Calculations on AlB2P2Sb (P3m1) (on the lattice of AlB2P2As) with GGA-PBE yield a Hill-averaged shear modulus GH of 66.71 GPa, a polycrystalline Young's modulus (Hill) of 173.7 GPa, an elastic constant C11 of 230.8 GPa, an elastic constant C12 of 89.36 GPa, an elastic constant C13 of 93.74 GPa and an elastic constant C33 of 312.9 GPa. Calculations on LiNbO3-type MgSiO3 (-1.5% uniaxial strain along [0001]) with GGA-PBE yield a minimum optical phonon frequency ω_min at the Γ point (imaginary modes negative) of 266.4 cm⁻¹, an ε∞ (isotropic average) of 3.354, a static refractive index n(0) averaged over directions of 1.831 and a signed birefringence (nε − nω) of 0.003. In the lab, unstrained MgSiO3 (Pbca) shows an electronic permittivity of 2.76 (along a, 60 K, polarised infrared reflectance). In the lab, unstrained MgSiO3 (clinoenstatite) shows a refractive index of 1.654 (at 589 nm, single value for biaxial crystal). In the lab, unstrained MgSiO3 (enstatite, Pbca) shows a size of the birefringence of 0.01 (at 589 nm). With PET-OMat-S (machine-learned potential), we obtain for SbBP2 (P-4m2) a volume per atom of 18.3 A^3/atom. With DFT-LDA, we obtain for rhombohedral graphite (C) (R-3m) (+2% biaxial strain in the (0001) plane) (remark: without LO-TO splitting) a highest phonon wavenumber at q = 0 (without LO–TO splitting) of 1481 cm⁻¹. As measured, unstrained C (diamond, Fd-3m) has a highest zone-centre phonon of 1332 cm⁻¹ (single crystal, T2g, Raman). Calculations on NiCO3 (R-3c) with GGA-PBE yield a volume per atom of 9.2 A^3/atom. Measurements on it find a volume of 9.05 Å³/atom (diffraction). Calculations on InPS2Te2 (C2) (-3% biaxial strain in the (001) plane, other dimensions held) with PBE+D3(BJ) yield a strain energy of 8.936 meV/atom and a half-trace of the in-plane stress tensor (compression negative) of -1.708 GPa. With GGA-PBEsol, we obtain for ordered Ge2.5Si0.5N4 (I-4) a volume per atom of 11.1 A^3/atom. Calculations on Ti4GaAl3 (Pmmm) (+1.5% biaxial strain in the (010) plane) with r2SCAN meta-GGA yield a D(EF) of 0.777 states/eV per atom. With HSE06 hybrid DFT, we obtain for ordered Cd0.5Zn0.5S (P-4m2) (-1.5% biaxial strain in the (001) plane) a calculated band gap of 2.13 eV. With r2SCAN meta-GGA, we obtain for Ti2Ru3RhAl2 (P4/mmm) (-2% biaxial strain in the (001) plane) a unit cell dimension a of 2.985 Å, a c of 12.20 Å, a density of 8.491 g/cm3, a mean nearest-neighbour (NN) spacing of 2.563 Å, a shortest Al–neighbor distance in the first coordination shell of 2.552 Å and a maximum first-shell Al–neighbour separation r_max of 3.016 Å. Calculations on RuNi3Si8 (P4/mmm) with GFN1-xTB (tight binding) yield a minimum optical phonon frequency ω_min at the Γ point (imaginary modes negative) of -104.3 cm⁻¹. With GGA-PBEsol, we obtain for RuCuAl2 (Amm2) (-1% biaxial strain in the (001) plane) a volume per atom of 13.0 A^3/atom. Calculations on HfZrGa (Ima2) (on the lattice of HfZrAl) with DFT-LDA yield an electronic density of states near the Fermi level (within about 0.2 eV) of 0.969 states/eV per atom. With r2SCAN meta-GGA, we obtain for HfTi2N3 (I4/mmm) (remark: doubtful: it includes the strain energy of another functional's geometry) a formation energy from the elements of -1.98 eV atom⁻¹. With GGA-PBEsol, we obtain for Nb4Se3 (R-3m) a calculated band gap of 0.00 eV. Calculations on CsCl-type RuSi (Pm-3m) (-1% biaxial strain in the (001) plane) with RPBE yield a calculated band gap of 0.00 eV. Measurements on unstrained RuSi (P213) find a band gap of 0.31 eV (activated resistivity).